Calculated properties

PBE gives ZrTe2 [P-3m1] (remark: doubtful: it includes the strain energy of another functional's geometry) a ΔEf of -0.9 eV per atom. Experimentally, it has a formation enthalpy of -294.1 kJ/mol (powder, 298.15 K, fluorine combustion calorimetry).

PBE gives AgCuS [Cmcm] (remark: doubtful: it includes the strain energy of another functional's geometry) a ΔEf of -0.1 eV per atom.

LDA gives Zr10AlGaSn6 [P-31m] a ΔEf of -0.7 eV per atom.

MS2 gives Cu2ZnSnS4 [I-4] (remark: doubtful: it includes the strain energy of another functional's geometry) a ΔEf of -0.4 eV per atom. When it is measured, the formation enthalpy is -467.6 kJ/mol.

LDA gives δ′-Ti2N (remark: doubtful: it includes the strain energy of another functional's geometry) a ΔEf of -1.8 eV per atom. In experiments on Ti2N (P42/mnm), the formation enthalpy is -397.4 kJ/mol, or -1.373 eV/atom (handbook value quoted as experimental).

PBE predicts that WMoN2 [Cm] has a ΔEf of -0.3 eV per atom.

optB88-vdW predicts that Cs3RbH4 [Pm-3m] has a ΔEf of -0.3 eV per atom.

LDA gives Ba2TiNbO6 [P4/mmm] (remark: doubtful: it includes the strain energy of another functional's geometry) a ΔEf of -3.4 eV per atom.

PET-MAD-S 1.6 (machine-learned potential) gives Y2Sc3InAl2N8 [Pm] a ΔEf of -1.6 eV per atom.

PET-OMAD-S (machine-learned potential) gives Li2ScAg2 [C2/m] a ΔEf of -0.1 eV per atom.

optB88-vdW predicts that HfTaW2O8 [P-1] has a ΔEf of -2.7 eV per atom.

PET-OMat-S (machine-learned potential) gives LaIrCd [P-62m] a ΔEf of -0.5 eV per atom.

PBE gives BN [P-6m2] (remark: doubtful: it includes the strain energy of another functional's geometry) a ΔEf of -1.2 eV per atom. In experiments on BN (phase not stated), the formation enthalpy is -252 kJ/mol (298 K).

PBE+D3(BJ) gives Sb4S3Te3 [Cm] a ΔEf of -0.2 eV per atom.

PBEsol gives orthorhombic PtSi [Pnma] (remark: doubtful: it includes the strain energy of another functional's geometry) a ΔEf of -0.7 eV per atom. Measurements on PtSi (Pnma) find a formation enthalpy of -120 kJ/mol (298.15 K).

LDA gives alpha-V2O5 [Pmmn] (remark: doubtful: it includes the strain energy of another functional's geometry) a ΔEf of -2.5 eV per atom. In experiments on it, the formation enthalpy is -1600 kJ/mol (298 K).